Calculated properties

PbZrO4 (I4_1/a, tetragonal) by r2SCANh => volume 12.0 Å^3/atom
LiV2N3 (C2/m, monoclinic) by PBEsol+DMFT at 600 K => magnetic-ion contribution to the states at the poorer edge of the DMFT gap (0 if there is no gap or a wide band sets it) 0.00 %
Sr3B2N4 (Pm-3m, cubic) by r2SCAN meta-GGA => bulk modulus B0 77 GPa
SrVO3 (P4/mbm, tetragonal) by r2SCAN+U => G-modulus 109 GPa, Young modulus 272 GPa [experiment: SrVO3 (Pm-3m): shear modulus = 90 GPa, Young's modulus = 224 GPa]
BaNi4O8 (R-3m, rhombohedral) by r2SCAN+U => density ρ 4.68 g/cm3, formation energy ΔEcp relative to the most competing phases 41 meV/atom
TmTe5 (Cmcm, orthorhombic) by rev-vdW-DF2 => ΔHf -0.50 eV atom⁻¹
Na2BeCl4 (Pnma, orthorhombic) by r2SCAN meta-GGA => volume 23.3 Å^3/atom
Cr2Rh2C (R-3m, rhombohedral) by r2SCAN meta-GGA => ΔHf -0.03 eV atom⁻¹
LaBi2O4Br (P4/mmm), (001) surface by r2SCAN meta-GGA (remark: may be polar) => surface energy σ 0.93 J/m^2
Ni2PdP(001) surface (I-4, tetragonal), spin-unpolarized by r2SCAN meta-GGA => surface energy σ 1.58 J/m^2
ZrCo6Ge6(20-21) surface (P6/mmm, hexagonal), spin-unpolarized by r2SCAN meta-GGA => surface energy σ 1.73 J/m^2
CdI2-type SiS2(0001) surface (P-3m1, trigonal) by r2SCAN+rVV10 => surface energy σ 0.15 J/m^2
MgTi4Co5 (R-3m, rhombohedral) by r2SCAN meta-GGA => ΔHf -0.32 eV atom⁻¹
HfTi2N2 (R-3m, rhombohedral) by r2SCAN meta-GGA => ΔHf -1.61 eV atom⁻¹
HoFeO3 (Pnma) by r2SCAN+U (remark: 4f moments left out) => maximum local moment m_max 3.93 Bohr magnetons, spontaneous magnetization 0.00 T, min(E_non-FM) − EFM -205 meV per magnetic atom [experiment: ordered moment = 7.5 μB (for Ho, 1.25 K, neutron powder diffraction), saturation magnetisation = 0.009098 T (weak ferromagnetism of canted antiferromagnet)]
InAlO3 (P6_3/mmc, hexagonal) by evGW0 from r2SCAN => smallest direct gap from eigenvalue self-consistent GW0 5.48 eV
SrNi4O8 (R-3m, rhombohedral) by PBEsol+DMFT at 600 K => DMFT fractional weight of one magnetic ion species in the states at the poorer gap edge 0.00 %
α-TeO2 (P4_12_12, tetragonal) by diffusion Monte Carlo on cohesion (with LDA's fixed nodes, against r2SCAN+rVV10) => ΔE_coh (DMC − DFT) -0.32 eV atom⁻¹
CeNiBC (P4/nmm, tetragonal) by r2SCAN meta-GGA => G-modulus 78 GPa, Young modulus 196 GPa
Zn2GaCr3Se8 (R-3m, rhombohedral) by HSE06 hybrid DFT => net spin moment 0.00 μ_B/atom
K2MgH4 (I4/mmm, tetragonal) by r2SCAN meta-GGA => density ρ 1.63 g/cm3, formation energy ΔEcp relative to the most competing phases -6 meV/atom, atomization energy per atom 2.17 eV atom⁻¹
NaInO2(10-17) surface (R-3m, rhombohedral) by r2SCAN meta-GGA => surface energy σ 0.92 J/m^2
RuO2 (P42/mnm) by r2SCAN meta-GGA => bulk modulus B0 264 GPa [experiment: bulk modulus = 270 GPa (rutile, K' assumed 4)]
CuPS (Pnma) by r2SCAN meta-GGA => density ρ 4.05 g/cm3, formation energy ΔEcp relative to the most competing phases 3 meV/atom, atomization energy per atom 3.71 eV atom⁻¹
MoGe2 (Pnma), (001) surface by r2SCAN meta-GGA => surface energy σ 1.70 J/m^2
V2RuPt (Cmmm, orthorhombic) by DFT (PBEsol) => volume 13.5 Å^3/atom
Mn3Ga2O8 (C2/m, monoclinic) by r2SCAN meta-GGA => maximum local moment m_max 3.20 Bohr magnetons, spontaneous magnetization 0.00 T, min(E_non-FM) − EFM -27 meV per magnetic atom
BaAg2MnV2O8 (P-3, trigonal), start: r²SCAN by DFT (r2SCAN) => Eg (r2SCAN starting point of G0W0) 2.08 eV
orthorhombic BeSiN2 (Pna21) by r2SCAN+rVV10 => volume 8.3 Å^3/atom [experiment: volume = 8.36 Å³/atom (diffraction)]
bcc Fe by r2SCAN, at 300 K with vibrations => r2SCAN volume at 300 K including vibrational effects 11.92 Å^3/atom [experiment: volume = 11.64 Å³/atom (10 K, diffraction)]
ordered Mg0.25Hg0.25Zn0.5S (I-42m, tetragonal) by GW (G₀W₀@HSE06) => theoretical Eg 3.30 eV
La3Ni4Si4 (Immm), (114) surface, no spin by r2SCAN meta-GGA => surface energy σ 1.14 J/m^2